Simulation summary

Q: What does MACE-MPA-0 (machine-learned potential) give for InCa3AsO3 (P6_3/mmc)?
A: The mean atomic volume is 23 Å³ per atom.

Task: estimate the LDA result for TlYSSe (P-6m2) (uniaxial strain ∥ [0001]: -3.6%).
Answer: strain-induced change in total energy 7.854 meV per atom and uniaxial stress (+ tensile, − compressive) -2.661 GPa

Task: estimate the SCAN+rVV10 result for SiCl3 (R-3).
Answer: formation energy -1.4 eV atom⁻¹

Q: What does rVV10 give for In3Co2Ni (P4/mmm)?
A: The density of states within about 0.2 eV of the Fermi energy is 0.555 states/eV per atom, the spin polarisation near the Fermi level is -0.33 % and the largest single-site spin moment (m_max) is 0.706 Bohr magnetons.

Task: estimate the LDA result for H2InCl5 (P1).
Answer: formation energy -1.0 eV atom⁻¹

Task: estimate the HSE06 result for SrRaSe2 (R-3m) (remark: without LO-TO splitting).
Answer: highest-frequency Γ mode without LO–TO splitting 140 cm⁻¹

Q: What does PBEsol give for kesterite Cu2ZnSnSe4 (I-4)?
A: The lowest optical phonon frequency at Γ (imaginary shown as negative) is 58.90 cm⁻¹.

Q: What does HSE06 give for LiAgGa2Se3Te (P1)?
A: The theoretical minimum vertical band gap is 2.182 eV.

Task: estimate the PBEsol result for CuK5O2Te (P4/mmm).
Answer: formation energy -1.1 eV atom⁻¹

Task: estimate the r2SCAN+D3(BJ)-ATM result for pyrochlore Sc2Si2O7 (Fd-3m).
Answer: theoretical energy gap 4.3 eV

Q: What does PET-MAD-S 1.6 (machine-learned potential) give for LiHBrI (Pm)?
A: The mean atomic volume is 29 Å³ per atom.

Q: What does PBEsol give for ferroelectric LN (R3c) ((11-20) in-plane biaxial strain of +0.5%) (remark: without LO-TO splitting)?
A: The highest-frequency Γ mode without LO–TO splitting is 873 cm⁻¹.
In the lab, unstrained LiNbO3 (R-3) shows a highest zone-centre phonon of 738 cm⁻¹ (powder, Raman scattering).